First-principles data

| Formula | Symmetry | System | experimental value | Method | Result |
|---|---|---|---|---|---|
| Cu4MgY | #216 | - | - | PBEsol | lattice parameter a 7.127 angstrom; volumetric mass density 6.740 g cm⁻³; mean nearest-neighbour (NN) spacing 2.649 angstrom |
| Ta3W13 | #38 | [010] axis strained uniaxially by +2% | - | r²SCAN | lattice parameter a 6.352 angstrom; lattice parameter b 9.214 angstrom; unit-cell edge length c 8.979 angstrom; volumetric mass density 18.53 g cm⁻³; mean nearest-neighbour (NN) spacing 2.740 angstrom; minimum distance from W to its nearest neighbors 2.716 angstrom |
| cubic antiperovskite Ca3GeO | - | - | a = 4.728 Å (diffraction) | r²SCAN | lattice parameter a 4.704 angstrom; volumetric mass density 3.332 g cm⁻³; mean nearest-neighbour (NN) spacing 2.547 angstrom |
| La5Zn3 | #193 | - | - | PBEsol | lattice parameter a 8.878 angstrom; unit-cell edge length c 6.627 angstrom; volumetric mass density 6.540 g cm⁻³; mean nearest-neighbour (NN) spacing 3.127 angstrom |